Simulation summary

We ran r2SCAN on Ho2ReB6 [Pbam] and found that its volume is 11 Å³ per atom. As measured, C8H16N2NiS2 (C2/c) has a volume of 8.81 Å³/atom (296 K, diffraction). We ran r2SCAN+rVV10 on C8H16N2NiS2 [C2/c] and found that its volume is 8 Å³ per atom. When LiV(HPO4)2 [P21212] is calculated with r2SCAN+U, the volume is 10 Å³ per atom. We ran r2SCAN on RbYTe2O8 [C2/c] and found that its volume is 13 Å³ per atom. When La3CuGa2 [Pnma] is calculated with r2SCAN, the volume is 27 Å³ per atom. When Pt5ZnTe [P4/mmm] is calculated with r2SCAN, the volume is 17 Å³ per atom. When Fe4Pt5Zn [P4/mmm] is calculated with r2SCAN, the volume is 14 Å³ per atom. We ran r2SCAN on Na2YScO4 [P2/m] and found that its volume is 13 Å³ per atom. When Fe12NiGe3 [Pm-3m] is calculated with r2SCAN, the volume is 12 Å³ per atom. We ran r2SCAN on Pr6Fe13Au [I4/mcm] and found that its volume is 19 Å³ per atom. When ordered Sr0.5Ca0.5Ir [Amm2] is calculated with r2SCAN, the volume is 26 Å³ per atom. We ran r2SCAN on ScNiP2 [P4/nmm] and found that its volume is 15 Å³ per atom. We ran r2SCAN on SrCaRu2O6 [Pmc21] and found that its volume is 12 Å³ per atom. When SO3 (Pna21) is measured, the volume is 14.34 Å³/atom (diffraction). We ran r2SCAN+rVV10 on SO3 [Ama2] and found that its volume is 13 Å³ per atom. When TiIn [Pnma] is calculated with r2SCAN, the volume is 20 Å³ per atom. When CaNi4Zn [F-43m] is calculated with r2SCAN, the volume is 13 Å³ per atom. When Ca2PmTaO6 [Pc] is calculated with r2SCAN, the volume is 13 Å³ per atom. We ran r2SCAN on ordered Sr0.5Ca0.5Pt2 [F-43m] and found that its volume is 19 Å³ per atom. When C14H11Br2Cu2N5 [P-1] is calculated with r2SCAN+rVV10, the volume is 11 Å³ per atom. We ran r2SCAN+U+rVV10 on Ti2I3Br3 [P-62m] and found that its volume is 34 Å³ per atom. We ran r2SCAN+U+rVV10 on CsTl2CrCl6 [P21/c] and found that its volume is 29 Å³ per atom. When TiCu3Ga [Cmcm] is calculated with r2SCAN, the volume is 13 Å³ per atom. When SrGe2F6 [C2/c] is calculated with r2SCAN, the volume is 19 Å³ per atom. We ran r2SCAN on Ti2NbSi2 [P4/mbm] and found that its volume is 15 Å³ per atom. We ran r2SCAN on Er5NiPb3 [P63/mcm] and found that its volume is 26 Å³ per atom. When Rb2CaPaSe4 [P2/m] is calculated with r2SCAN+rVV10, the volume is 31 Å³ per atom. We ran r2SCAN on Hf2AuAl3 [Fmmm] and found that its volume is 18 Å³ per atom. We ran r2SCAN+rVV10 on Rb4EuI6 [R-3c] and found that its volume is 46 Å³ per atom. We ran r2SCAN+rVV10 on Rb2Cu2SeS [Amm2] and found that its volume is 31 Å³ per atom. When Cu4Au3Al2 [P-1] is calculated with r2SCAN, the volume is 14 Å³ per atom. We ran r2SCAN on Cs3CaCu2F9 [P-3m1] and found that its volume is 16 Å³ per atom. We ran r2SCAN on BaPd6Si4 [P-6m2] and found that its volume is 16 Å³ per atom.